First-principles data

Within r2SCAN+D3(BJ), Sb_Te in trigonal Te (5.56% Sb doping) is found to have a length of lattice vector a of 4.466 Å, a unit-cell edge length c of 5.868 Å, an average of the 2 shortest interatomic distances from the doping site of 2.880 Å and a ΔV_atom/V_atom of -1.219 %. Si_Al in ScAlN₂ (P3m1) (11.1% Si doping) was studied in DFT-PBE, where its length of lattice vector a equals 3.313 Å, its unit-cell edge length c equals 5.283 Å, its average of the 4 shortest interatomic distances from the doping site equals 1.825 Å and its ΔV_atom/V_atom equals -0.230 %. Mo4S7Se (Cm) was studied in r2SCAN+D3(BJ), where its length of lattice vector a equals 25.46 Å, its lattice constant b equals 3.185 Å, its unit-cell edge length c equals 5.514 Å and its conventional unit cell angle β equals 102.5 deg. Within DFT-PBEsol, MgH2MoO5 (P-1) is found to have a length of lattice vector a of 5.652 Å, a lattice constant b of 5.777 Å and a unit-cell edge length c of 6.895 Å. Measurements on it find a = 5.662, b = 5.861, c = 6.869 Å (diffraction, on the paper's own axes). FePt₃Ni₂ (P4/mmm) was studied in DFT-PBEsol, where its length of lattice vector a equals 2.680 Å, its unit-cell edge length c equals 10.88 Å, its density equals 16.12 g/cm^3, its mean NN distance equals 2.616 Å and its mean Fe–neighbor distance (12 nearest neighbors) equals 2.651 Å. Within DFT-PBEsol, BaAgNiP₂ (I-4m2) is found to have a length of lattice vector a of 4.110 Å, a unit-cell edge length c of 11.52 Å, a density of 6.242 g/cm^3, a mean NN distance of 2.592 Å and a shortest interatomic distance of 2.407 Å. Within DFT-PBEsol, RhNiAs (P4/nmm) is found to have a length of lattice vector a of 3.563 Å and a unit-cell edge length c of 6.124 Å. As measured, RhNiAs (P4/nmm) has a = 3.55, c = 6.157 Å (zaccariniite, Cu2Sb type). Si₂P₂S (Cmc2₁) was studied in DFT-PBEsol, where its length of lattice vector a equals 10.59 Å, its lattice constant b equals 6.263 Å, its unit-cell edge length c equals 5.902 Å, its density equals 2.549 g/cm^3, its mean NN distance equals 2.198 Å and its shortest interatomic distance equals 2.164 Å. P_Si (next to 1 Ge and 3 Sn) in Sn₂GeSi (P3m1) (sublattice concentration 1/8) was studied in DFT-r2SCAN, where its length of lattice vector a equals 4.291 Å, its unit-cell edge length c equals 14.06 Å, its average of the 4 shortest interatomic distances from the doping site equals 2.586 Å and its ΔV_atom/V_atom equals 0.029 %. Within DFT-PBEsol, Cd_Ga (site 6 of 6) in InGa₆As₂Sb₅ (R3m) (5.56% Cd doping) is found to have a length of lattice vector a of 4.280 Å, a unit-cell edge length c of 73.72 Å, an average of the 4 shortest interatomic distances from the doping site of 2.727 Å and a ΔV_atom/V_atom of 0.546 %. Within DFT-PBEsol, LiGaS₂ (P3m1) is found to have a length of lattice vector a of 3.791 Å and a unit-cell edge length c of 6.428 Å. In₂NAs (Pmn2₁) was studied in DFT-r2SCAN, where its length of lattice vector a equals 3.858 Å, its lattice constant b equals 6.942 Å, its unit-cell edge length c equals 6.302 Å, its density equals 6.268 g/cm^3, its mean NN distance equals 2.290 Å and its shortest interatomic distance equals 2.178 Å. Sc substituting for Mo (site 2 of 2) in NbWMo2S8 (P3m1) (1 in 6) was studied in PBE+D3(BJ), where its length of lattice vector a equals 3.224 Å, its unit-cell edge length c equals 23.84 Å, its average of the 6 shortest interatomic distances from the doping site equals 2.522 Å and its ΔV_atom/V_atom equals 1.656 %. W₂Mo (C2/m) was studied in DFT-PBE, where its length of lattice vector a equals 10.05 Å, its lattice constant b equals 3.174 Å, its unit-cell edge length c equals 6.344 Å, its density equals 16.04 g/cm^3, its mean NN distance equals 2.747 Å and its conventional unit cell angle β equals 108.4 deg. CaF2 (Fm-3m) was studied in DFT-r2SCAN, where its length of lattice vector a equals 5.439 Å, its density equals 3.223 g/cm^3, its mean NN distance equals 2.355 Å and its shortest interatomic distance equals 2.355 Å. In experiments on it, a = 5.45 Å and the density is 3.18 g/cm³ (CaF2 type). RuMnO4 (Cmmm) was studied in DFT-PBEsol (remark: doubtful), where its length of lattice vector a equals 6.280 Å, its lattice constant b equals 6.371 Å and its unit-cell edge length c equals 2.913 Å. Within DFT-r2SCAN, Pd (Fd-3m) is found to have a length of lattice vector a of 7.244 Å, a density of 11.16 g/cm^3, a mean NN distance of 2.708 Å and a shortest interatomic distance of 2.561 Å. Experimentally, Pd (Fm-3m) has a density of 12.02 g/cm³ (wrought metal). Pd_Rh in Li₂RhGa (F-43m) (sublattice concentration 1/8) was studied in DFT-r2SCAN, where its length of lattice vector a equals 5.951 Å, its average of the 8 shortest interatomic distances from the doping site equals 2.610 Å and its ΔV_atom/V_atom equals 0.704 %. Within DFT-PBE, GaAlSbBi (Cm) is found to have a length of lattice vector a of 7.750 Å, a lattice constant b of 4.474 Å, a unit-cell edge length c of 7.759 Å, a density of 5.595 g/cm^3, a mean NN distance of 2.722 Å and a mean Bi–neighbor distance (4 nearest neighbors) of 2.763 Å. Within DFT-r2SCAN, NiSi (Pmmn) is found to have a length of lattice vector a of 2.991 Å, a lattice constant b of 3.251 Å and a unit-cell edge length c of 4.662 Å. When NiSi (Pmmn) is measured, a = 3.021 Å (synchrotron powder XRD, on the paper's own axes). CuAl₆ (C2/m) was studied in DFT-PBE, where its length of lattice vector a equals 8.948 Å, its lattice constant b equals 4.000 Å and its unit-cell edge length c equals 6.213 Å. Within DFT-r2SCAN, In₂GaAlP₄ (Cm) is found to have a length of lattice vector a of 13.31 Å, a lattice constant b of 4.008 Å, a unit-cell edge length c of 6.976 Å, a density of 4.079 g/cm^3, a mean NN distance of 2.412 Å and a conventional unit cell angle β of 99.88 deg. Ta₂Nb₁₃C₆N₉ (Cm) (close dopant pair) was studied in DFT-r2SCAN, where its length of lattice vector a equals 7.723 Å, its lattice constant b equals 8.979 Å, its unit-cell edge length c equals 10.03 Å and its d_min(Ta–Ta) equals 2.854 Å. ZnTe was studied in DFT-PBE, where its length of lattice vector a equals 6.163 Å. In experiments on it, a = 6.104 Å (300 K). Mg2ZnSSe2 (I-4m2) was studied in DFT-r2SCAN, where its length of lattice vector a equals 4.070 Å and its unit-cell edge length c equals 17.29 Å. CdHgSeTe (P3m1) was studied in DFT-PBEsol, where its length of lattice vector a equals 4.467 Å, its unit-cell edge length c equals 7.309 Å, its density equals 6.830 g/cm^3, its mean NN distance equals 2.689 Å and its shortest interatomic distance equals 2.636 Å. orthorhombic PdS₂ was studied in rVV10, where its length of lattice vector a equals 5.588 Å, its lattice constant b equals 5.662 Å and its unit-cell edge length c equals 7.527 Å. In the lab, it shows a = 5.46, b = 5.541, c = 7.531 Å (powder, on the paper's own axes). Mg substituting for Mn in Cu2Sb-type MnAlGe (P4/nmm) (12.5% Mg) was studied in DFT-PBEsol, where its length of lattice vector a equals 3.892 Å, its unit-cell edge length c equals 5.893 Å, its average of the 12 shortest interatomic distances from the doping site equals 2.690 Å and its ΔV_atom/V_atom equals 2.758 %. Te_As (next to 1 Ga and 3 In) in InGa₂As₂Sb (P3m1) (25% Te doping) was studied in DFT (LDA), where its length of lattice vector a equals 4.201 Å, its unit-cell edge length c equals 10.69 Å, its average of the 4 shortest interatomic distances from the doping site equals 2.834 Å and its ΔV_atom/V_atom equals 5.426 %. Within DFT-PBEsol, CuPt-ordered InGaAs2 (R3m) is found to have a length of lattice vector a of 4.155 Å, a unit-cell edge length c of 20.43 Å, a density of 5.454 g/cm^3, a mean NN distance of 2.499 Å and a shortest interatomic distance of 2.447 Å. Br_S in HfTiS₂Se₂ (P-3m1) (12.5% Br doping) was studied in PBE+D3(BJ), where its length of lattice vector a equals 3.562 Å, its unit-cell edge length c equals 11.73 Å, its average of the 3 shortest interatomic distances from the doping site equals 2.696 Å and its ΔV_atom/V_atom equals 2.603 %. Within DFT-PBEsol, In_Si (site 2 of 2) in SnSi₃O₈ (C2) (sublattice concentration 1/6) is found to have a length of lattice vector a of 7.435 Å, a lattice constant b of 7.382 Å, a unit-cell edge length c of 7.328 Å, an average of the 4 shortest interatomic distances from the doping site of 2.013 Å and a ΔV_atom/V_atom of 7.281 %.